DFT results

cubanite (CuFe2S3) (Pnma) was studied in rVV10 (remark: in its own antiferromagnetic order), where its net magnetization equals 0.00 Bohr magnetons per atom.
cristobalite-type BPO4 (I-4) was studied in DFT-r2SCAN, where its static dielectric constant equals 4.8.
cotunnite-type SrH2 was studied in DFT-r2SCAN, where its cell volume per atom equals 14.8 Å^3/atom. Experimentally, it has a volume of 14.93 Å³/atom (293 K, diffraction).
Fe2CoGa (F-43m) was studied in PBE0, where its cell volume per atom equals 12.9 Å^3/atom. Experiment gives Fe2CoGa (Fm-3m) a volume of 11.99 Å³/atom (diffraction).
RuIn3 (P42/mnm) was studied in vdW-DF3-opt2, where its E_f equals -0.12 eV atom⁻¹.
Within DFT-r2SCAN, body-centered orthorhombic BeH2 is found to have a polycrystalline shear modulus G of 26.4 GPa, an aggregate Young's modulus of 59.7 GPa, a polycrystalline Poisson's ratio ν of 0.132, a c11 of 50.2 GPa, a c12 of 2.0 GPa and a c13 of 3.0 GPa.
Mn15Si26 (I-42d) was studied in HSE06+D3, where its cell volume per atom equals 11.6 Å^3/atom. Experimentally, Mn15Si26 (I-42d) has a volume of 12.18 Å³/atom (diffraction).
Within RPBE, RhSn2 (I4/mcm) is found to have a cell volume per atom of 20.7 Å^3/atom. Experimentally, it has a volume of 19.25 Å³/atom (diffraction).